Computed values

## Ba3Al3SiGe2H3 in R3
GGA-PBEsol results
bulk modulus B_0: 52 GPa

## alpha-GeTe in R3m
r²SCAN results
conduction-band effective mass: 0.19 m_e

## zinc blende BeS in F-43m
PET-OMAD-S (machine-learned potential) results
G_H: 62.59 GPa
aggregate Young's modulus Y (VRH): 153.2 GPa
second-order elastic constant C11: 151.3 GPa
second-order elastic constant C12: 63.28 GPa
second-order elastic constant C44: 79.21 GPa
maximum zone-centre phonon frequency ω_max of the modelled cell: 645.3 cm⁻¹

## rock salt MgO, at 3 GPa
PBEsol on HSE06 bands + spin-orbit coupling results
isotropic average of the electron mobility at room temperature: 308.7 cm² V⁻¹ s⁻¹
measured: MgO (rocksalt, Fm-3m) at ambient pressure: electron mobility 10 cm²/(V s) (300 K, Hall mobility)

## zinc blende ZnO, +2.25% biaxial strain in the (001) plane
optB88-vdW results
E_strained − E_unstrained: 2.937 meV/atom
direction-averaged in-plane stress σ_ip (positive for tension): 1.823 GPa

## Y2C in R-3m, -3% uniaxial strain along [0001]
GGA-PBEsol results
intrinsic resistivity at 300 K: 58.3 μΩ-cm
measured: unstrained Y2C (R-3m): resistivity 217 μΩ cm (polycrystal, 300 K)

## AlSb in F-43m, at 1 GPa
GGA-PBEsol results
cell volume per atom: 28.6 Å^3/atom
measured: AlSb (F-43m) at ambient pressure: volume 28.86 Å³/atom (diffraction)

## cubic Cs2AgSbCl6, +3.6% biaxial strain in the (111) plane
r²SCAN results
cell volume per atom: 31.6 Å^3/atom
measured: unstrained Cs2AgSbCl6 (Fm-3m): volume 30.32 Å³/atom (213 K, diffraction)

## AuPd2In in P-3m1
GGA-PBEsol results
softest optical mode frequency at q = 0 (negative if unstable): 67.06 cm⁻¹
phonon-limited basal-plane resistivity at room temperature: 8.873 μΩ-cm
c-axis resistivity due to electron-phonon scattering at room temperature: 8.411 μΩ-cm
electron-phonon interaction constant lambda: 0.256
300 K electron mean free path: 14.81 nm

## HfZr2NbN4 in P-6m2
vdW-DF-cx results
theoretical band gap: 0.00 eV

## B6P in R-3m, +2.4% biaxial strain in the (0001) plane
PET-OMat-S (machine-learned potential) results
average lattice thermal conductivity at room temperature: 140.2 W/m·K
basal-plane (⊥ c) lattice thermal conductivity at room temperature: 146.5 W/m·K
lattice contribution to the c-axis thermal conductivity at room temperature: 127.6 W/m·K
lattice thermal conductivity (κ_xx + κ_yy + κ_zz)/3 at room temperature with one isotope per element: 155.2 W/m·K
measured: unstrained B6P (R-3m): thermal conductivity 0.38 W/(cm K) (polycrystal, 298 K, impure oligocrystalline sample); unstrained B6P (boron carbide type, R-3m): thermal conductivity 38 W/(m K) (polycrystal, 300 K)

## SnSi5 in I-4m2, -1.5% biaxial strain in the (001) plane
DFT-LDA results
cell volume per atom: 21.5 Å^3/atom

## 2H-SiC in P63mc, -0.8% biaxial strain in the (11-20) plane
GGA-PBEsol results
longitudinal sound velocity v_l (polycrystalline): 12.17 km s⁻¹
v_t (polycrystal): 7.559 km s⁻¹
θ_D from elastic constants: 1144 K
measured: unstrained SiC (3C, F-43m): Debye temperature 1200 K (300 K); unstrained SiC (phase not stated): longitudinal speed of sound 11.99 km/s (ceramic, armour-grade tile, density 3.152 g/cm3, ultrasonic), transverse speed of sound 7.52 km/s (ceramic, 293 K, sintered)

## CoGa3 in P4/mmm, on the lattice of CoAl3
WC results
density of electronic states g(E) within roughly 0.2 eV on either side of the Fermi level: 0.508 states/eV per atom
mean carrier speed at the Fermi energy: 6.057 10⁵ m/s

## RbYS2 in R-3m
GGA-PBEsol results
remark: without LO-TO splitting
highest optical phonon frequency at Γ: 269 cm⁻¹

## hcp Hf in P63/mmc, at 4.5 GPa
DFT-LDA results
remark: without LO-TO splitting
highest optical phonon frequency at Γ: 125 cm⁻¹

## B2 TiRu, at 9 GPa
GGA-PBEsol results
bulk modulus B_0: 272 GPa

## VCd3 in I4/mmm
GGA-PBEsol results
remark: without LO-TO splitting
highest optical phonon frequency at Γ: 171 cm⁻¹

## ordered Sc0.5In0.5N in P4/mmm, at 3 GPa
DFT-LDA results
remark: doubtful
conduction-band effective mass: 0.30 m_e

## C in Fd-3m, at 9 GPa
GGA-PBEsol results
a-axis length: 3.534 Å
ρ_calc: 3.615 g/cm³
⟨d_NN⟩: 1.530 Å
distance from carbon to the closest atom in its first coordination shell: 1.530 Å
maximum distance from C to its first-shell neighbors: 1.530 Å
volumetric strain: -1.909 %
measured: C (cubic, Fd-3m) at ambient pressure: density 3.51 g/cm³; C (diamond, Fd-3m) at ambient pressure: a = 3.57 Å

## rock salt PbSe
GGA-PBEsol results
longitudinal sound velocity v_l (polycrystalline): 3.334 km s⁻¹
v_t (polycrystal): 1.877 km s⁻¹
θ_D from elastic constants: 203.8 K
measured: longitudinal speed of sound 3200 m/s (300 K, ultrasonic pulse-echo), transverse speed of sound 1760 m/s, or 1.76 km/s (NaCl type), Debye temperature 138 K (cubic, single crystal)

## AlB2-type VB2 in P6/mmm
DFT-LDA results
density of electronic states g(E) within roughly 0.2 eV on either side of the Fermi level: 0.398 states/eV per atom
mean carrier speed at the Fermi energy: 4.985 10⁵ m/s

## ordered Ta0.5Nb0.5C in P-6m2
SevenNet-l3i5 (machine-learned potential) results
cell volume per atom: 11.7 Å^3/atom

## nitratine (NaNO3) in R-3c, at 2.5 GPa
SCAN results
theoretical minimum vertical band gap: 3.836 eV